Calculated properties

GGA-PBEsol run on tetragonal MoSi2C3 (I-4m2) (remark: without LO-TO splitting) finished: highest zone-center phonon = 781 cm-1
GGA-PBEsol run on monoclinic HgCdZnSe2Te (Cm) finished: highest zone-centre vibration of the computed cell = 203.2 cm⁻¹, energy of mixing from Cd2HgSe2Te and Zn2HgSe2Te in the P3m1 structure = -0.009 meV/atom
PET-OMat-S (machine-learned potential) run on LaAgAuSi2 (F222) finished: highest zone-centre vibration of the computed cell = 407.1 cm⁻¹, energy of mixing from LaAg2Si2 and LaAu2Si2 in the I4/mmm structure = -12.39 meV/atom
r²SCAN run on trigonal Zn2BeMgTe4 (P3m1) finished: hole mass (harmonic mean over directions) = 0.364 m_e
GGA-PBEsol run on InAg2Sb (R-3m) finished: elastic Debye temperature = 109.8 K
GGA-PBEsol run on L12 TiPd3 (Pm-3m), +3% uniaxial strain along [111], other dimensions held finished: energy relative to the unstrained cell = 14.13 meV/atom, uniaxial stress, positive in tension = 9.999 GPa
HSE06+BSE run on BaBiAsO6 (P312) finished: binding energy of the lowest direct exciton = 0.692 eV
PET-OMAD-S (machine-learned potential) run on tetragonal In2Au2Ba (I4/mmm) finished: formation energy = -0.54 eV/atom
r2SCAN+rVV10 run on tetragonal W2ZnSrO8 (I-4) finished: electron effective mass = 0.92 m_e
HSE run on tetragonal Ga2Te5 (digallium pentatelluride) (I4/m), uniaxial [100] strain of +1.5% finished: volume = 33.2 Å³/atom
LAK run on hexagonal NbTa2N3 (P-62c) finished: formation energy = -1.29 eV/atom
SCAN+rVV10 run on tetragonal AlZrHf2 (P4/mmm) finished: formation energy = -0.28 eV/atom
DFT-LDA run on HfNbF6 (Fm-3m) (remark: doubtful: a missing or small moment may come from starting with too little spin, or none) finished: density of states within about 0.2 eV of the Fermi level = 1.123 states/eV per atom
HISS run on Ag5Al (P4/mmm) finished: density of states within about 0.2 eV of the Fermi level = 0.236 states/eV per atom
LDA+SOC run on CaLa2GeN (P4/mmm) (remark: doubtful: it includes the strain energy of another functional's geometry) finished: formation energy = -1.04 eV/atom
PET-MAD-S 1.6 (machine-learned potential) run on trigonal ordered Mg0.25Zn0.75Se0.5Te0.5 (P3m1) finished: elastic constant C44 = 17.57 GPa, Poisson's ratio (Hill average) = 0.300, longitudinal speed of sound in a polycrystal = 3.941 km/s, transverse speed of sound in a polycrystal = 2.105 km/s, elastic Debye temperature = 234.3 K
TPSSh run on rhombohedral ordered Hg0.4Mg0.6S0.8Se0.2 (R3m) finished: computed band gap = 0.95 eV
PET-OMat-S (machine-learned potential) run on monoclinic Co2FeVTa2 (C2/m) finished: transverse speed of sound in a polycrystal = 2.699 km/s, elastic Debye temperature = 379.8 K
HSE run on ilmenite-type cobalt metatitanate finished: computed band gap = 3.49 eV [expt.: band gap 2.28 eV]
HSE run on monoclinic Sc2Te2Se (Cc) finished: lattice constant a = 12.30 Å, lattice constant b = 7.094 Å, lattice constant c = 7.721 Å, density = 4.990 g/cm³, mean distance to the nearest neighbour = 2.774 Å, β of the conventional cell = 123.1 °
GGA-PBEsol run on monoclinic ordered In0.75Ga0.25Te0.25S0.75 (Pm), +1.5% isotropic strain within the (001) plane (remark: doubtful) finished: mean electronic relative permittivity = 12.34, long-wavelength refractive index (mean over directions) = 3.512
r2SCAN+D3(BJ)-ATM+SOC run on tetragonal ordered In0.2Ga0.4Al0.4Sb (I-4m2) finished: volume = 29.9 Å³/atom
HISS+SOC run on Zn5Si (P-62m) finished: density of states within about 0.2 eV of the Fermi level = 0.238 states/eV per atom
GGA-PBEsol run on tetragonal Zn2Co3Ta (P4/mmm) finished: transverse speed of sound in a polycrystal = 2.666 km/s, elastic Debye temperature = 386.4 K
r²SCAN run on trigonal W3Se4Te2 (P-3m1) finished: density of states within about 0.2 eV of the Fermi level = 0.281 states/eV per atom
MACE-MPA-0 (machine-learned potential) run on hexagonal Pd6Ge2S (P-62m) (remark: doubtful: it relaxed to a cell whose proportions differ from the given one's by over 8%) finished: elastic constant C44 = 41.41 GPa, Poisson's ratio (Hill average) = 0.423, longitudinal speed of sound in a polycrystal = 4.066 km/s, transverse speed of sound in a polycrystal = 1.484 km/s, elastic Debye temperature = 201.7 K
r2SCAN+rVV10 run on monoclinic SnTiHf2S4Se4 (C2/m) finished: volume = 23.2 Å³/atom
EAM (force field) run on tetragonal FeTa3 (P4/mmm) (remark: doubtful: it relaxed to a cell whose proportions differ from the given one's by over 8%) finished: volume = 15.9 Å³/atom
r2SCAN-L run on L10 PtZn finished: formation energy = -0.58 eV/atom
GGA-PBEsol run on B2 ruthenium aluminide (Pm-3m), [001] axis strained by -3.6%, remaining dimensions unchanged finished: resistivity at 300 K = 5.9 μΩ cm [expt.: unstrained RuAl (Pm-3m): resistivity 14.3 μΩ cm (polycrystal, 300 K, van der Pauw)]
v2-sregTM run on tetragonal AlMn3V2 (P4/mmm) (remark: doubtful) finished: density of states within about 0.2 eV of the Fermi level = 0.587 states/eV per atom, spin polarisation near the Fermi level = 6.52 %, largest spin moment on one atom = 2.422 μB
DFT-LDA run on monoclinic SnSrTe2 (Cm) finished: computed band gap = 0.55 eV